First-principles data

At the r2SCAN meta-GGA level, tetragonal AlSnMg6 [P4/mmm] shows a V/N of 21.4 Å³ per atom.

According to r2SCAN+rVV10, tetragonal ordered CdS0.2Te0.8 [I-4] has a V/N of 32.4 Å³ per atom.

At the GGA-PBEsol level, Rh2O3(II)-type In2O3 ((010) biaxial strain, ε = -1.5%) shows a V/N of 12.1 Å³ per atom. In the lab, unstrained In2O3 (R-3c) shows a volume of 12.61 Å³/atom (diffraction).

According to GGA-PBEsol, In3PAsN [Imm2] has a V/N of 22.4 Å³ per atom.

According to rVV10, WMo2STe3Se2 [Cm] (-1.5% biaxial strain in the (001) plane) has a V/N of 23.5 Å³ per atom.

According to vdW-DF3-opt2, orthorhombic Ga4PAsSb2 [Pmm2] has a V/N of 25.3 Å³ per atom.

According to GGA-PBEsol, orthorhombic AuK2Br2Cl2 [Cmmm] has a V/N of 30.8 Å³ per atom.

At the r2SCAN meta-GGA level, tetragonal Rb2SeI4 [I4/mmm] shows a V/N of 47.4 Å³ per atom.

At the r2SCAN+D3(BJ) level, Ga2PbBr6 [R3] (-1.5% biaxial strain in the (0001) plane) shows a V/N of 32.7 Å³ per atom.

At the SevenNet-l3i5 (machine-learned potential) level, hexagonal Ti4C2GeSn [P-6m2] shows a V/N of 14.2 Å³ per atom.

According to BEEF-vdW, trigonal Nb2Zr2CN [P3m1] has a V/N of 15.3 Å³ per atom.

According to GGA-PBEsol, rhombohedral Rb2I2Br3Cl [R3m] has a V/N of 35.6 Å³ per atom.

At the rVV10 level, Ni2S [Cmcm] shows a V/N of 14.8 Å³ per atom.

According to PET-OMat-S (machine-learned potential), LiNbO3-type TiMgO3 [R3c] (-1% uniaxial strain parallel to [11-20]) has a V/N of 10.5 Å³ per atom. As measured, unstrained TiMgO3 (R-3) has a volume of 10.25 Å³/atom (diffraction).

At the r2SCAN meta-GGA level, trigonal ZnMg2P2 [P3m1] shows a V/N of 18.3 Å³ per atom.

At the LDA+U level, hexagonal VRbI3 [P63/mmc] (remark: not the ground state) shows a V/N of 35.3 Å³ per atom. In experiments on VRbI3 (P63cm), the volume is 37.76 Å³/atom (diffraction).

At the DFT-LDA level, hexagonal ZnLuMg [P-62m] shows a V/N of 20.0 Å³ per atom.

At the GGA-PBEsol level, C15 Pt2Na [Fd-3m] shows a V/N of 17.4 Å³ per atom. Experimentally, Pt2Na (Fd-3m) has a volume of 17.45 Å³/atom (diffraction).

According to GGA-PBEsol, Ba2Au2Sn [Immm] has a V/N of 29.1 Å³ per atom.

According to r2SCAN+D3(BJ), tetragonal Al2GaBN4 [I-4] has a V/N of 9.3 Å³ per atom.

At the rev-vdW-DF2 level, tetragonal GaCu2BTe4 [I-4] (-0.5% uniaxial strain parallel to [100]) shows a V/N of 25.4 Å³ per atom.

At the MS-B86bl level, chalcopyrite SnZnN2 (at 2.5 GPa) shows a V/N of 13.6 Å³ per atom.

At the HSE06+D3(BJ) level, monoclinic ThLaSe4Cl4 [C2] shows a V/N of 27.8 Å³ per atom.

According to GGA-PBEsol, orthorhombic AlIn3As3Sb [Pmm2] (at 2 GPa) has a V/N of 27.2 Å³ per atom.